According to PBE+D3, CsCl-type caesium bromide [Pm-3m] has a volume of 39.9 Å³/atom.
Experiment gives HfMo2 (Fd-3m) a volume of 17.93 Å³/atom (diffraction). According to r2SCAN, HfMo2 [Fd-3m] has a volume of 17.9 Å³/atom.
According to PET-OMat (a learned potential that was trained on PBE), at its own relaxed structure and not DFT's, Mn5Si3-type Y5Si3 has a volume of 24.6 Å³/atom.
As measured, Na2Ti3O7 (P21/m) has a volume of 12.16 Å³/atom (diffraction). According to HSE06, disodium trititanate (Na2Ti3O7) [P2_1/m] has a volume of 12.1 Å³/atom.
At the PBE0 level, 211 MAX phase vanadium aluminium carbide shows a volume of 11.6 Å³/atom.
As measured, KNb3O8 (Cmcm) has a volume of 14.91 Å³/atom (diffraction). At the HSE06 level, potassium triniobate (KNb3O8) [Cmcm] shows a volume of 15.2 Å³/atom.
In experiments on Zn2BaAs2 (Pnma), the volume is 23.19 Å³/atom (diffraction). At the rVV10 level, orthorhombic Zn2BaAs2 shows a volume of 24.2 Å³/atom.
At the r2SCAN level, vacancy-ordered double perovskite rubidium hexabromostannate(IV) shows a volume of 34.6 Å³/atom.
Experimentally, HgSe (F-43m) has a volume of 28.15 Å³/atom (diffraction). According to r2SCAN+rVV10, zinc-blende mercury(II) selenide [F-43m] has a volume of 29.0 Å³/atom.
Experiment gives NdFeO3 (Pnma) a volume of 11.82 Å³/atom (293 K, diffraction). At the optB88-vdW level, orthorhombic neodymium ferrite shows a volume of 12.0 Å³/atom.
When Na (Im-3m) is measured, the volume is 39.49 Å³/atom (293 K, diffraction). At the PBEsol, at 300 K with vibrations, on the crystal relaxed again in that level, elemental sodium (Na) [Im-3m] shows a volume of 38.3 Å³/atom.
In experiments on GaYBa2Te5 (Cmc21), the volume is 34.73 Å³/atom (153 K, diffraction). At the HSE06 level, GaYBa2Te5 [Cmc2_1] shows a volume of 36.1 Å³/atom.